When orthorhombic ZnCl2 is calculated with r2SCAN+rVV10, the V/N is 24.1 Å3/atom. As measured, ZnCl2 (P21/c) has a volume of 25.33 Å³/atom (diffraction).

We ran r2SCAN+rVV10 on C15H20ClNO3 (space group P-1) and found that its V/N is 8.4 Å3/atom.

When tetragonal Ca4AsSe2Cl (space group I4/mmm) is calculated with r2SCAN+rVV10, the V/N is 25.7 Å3/atom.

When Eu2MnSbO7 (space group Imma) is calculated with r2SCAN+U, the V/N is 12.6 Å3/atom.

We ran DFT (r2SCAN) on orthorhombic ScZrIn2 (space group Cmmm) and found that its V/N is 22.1 Å3/atom.

When orthorhombic CuGe3Se4 (space group Pmn21) is calculated with DFT (r2SCAN), the V/N is 23.0 Å3/atom.

When monoclinic LuP3O9 (space group Cc) is calculated with DFT (r2SCAN), the V/N is 14.3 Å3/atom. In the lab, it shows a volume of 14.19 Å³/atom (293 K, diffraction).

We ran DFT (r2SCAN) on Nb3Ru2 (space group P4/mmm) and found that its V/N is 16.2 Å3/atom.

When monoclinic CsRb5Br6 (space group C2/m) is calculated with r2SCAN+rVV10, the V/N is 41.3 Å3/atom.

When monoclinic Fr2CuH3 (space group C2/c) is calculated with DFT (r2SCAN), the V/N is 25.7 Å3/atom.

We ran DFT (r2SCAN) on tetragonal Cr5SiB2 (space group I4/mcm) and found that its V/N is 10.4 Å3/atom.

When hexagonal DyPtP (space group P-6m2) is calculated with DFT (r2SCAN), the V/N is 18.9 Å3/atom.

We ran r2SCAN+rVV10 on tetragonal In2PoSe2 (space group I41md) and found that its V/N is 34.1 Å3/atom.

We ran DFT (r2SCAN) on tetragonal Sc5Co2As (space group I4/mcm) and found that its V/N is 18.8 Å3/atom.

We ran DFT (r2SCAN) on NiAsTe (space group Pmn21) and found that its V/N is 19.4 Å3/atom.

We ran DFT (r2SCAN) on monoclinic ZrNbMn4 (space group C2/m) and found that its V/N is 15.6 Å3/atom.

When tetragonal La2Au3Al4Sb (space group P-4m2) is calculated with DFT (r2SCAN), the V/N is 21.5 Å3/atom.

We ran DFT (r2SCAN) on CaAg10Al2 (space group Fmmm) and found that its V/N is 18.4 Å3/atom.

When SrMgF4 (space group P21/c) is calculated with DFT (r2SCAN), the V/N is 13.4 Å3/atom. In the lab, SrMgF4 (P21) shows a volume of 13.31 Å³/atom (298 K, diffraction).

We ran DFT (r2SCAN) on monoclinic Pd3PtBi4 (space group Cm) and found that its V/N is 21.5 Å3/atom.

We ran r2SCAN+rVV10 on C16H17ClN4OS (space group P-1) and found that its V/N is 10.3 Å3/atom.

When Hg3Te2S (space group Imm2) is calculated with r2SCAN+rVV10, the V/N is 31.4 Å3/atom.

When monoclinic CuCr3O8 (space group C2/m) is calculated with r2SCAN+U, the V/N is 11.9 Å3/atom.

We ran DFT (r2SCAN) on orthorhombic CrCoAl12 (space group Amm2) and found that its V/N is 15.0 Å3/atom.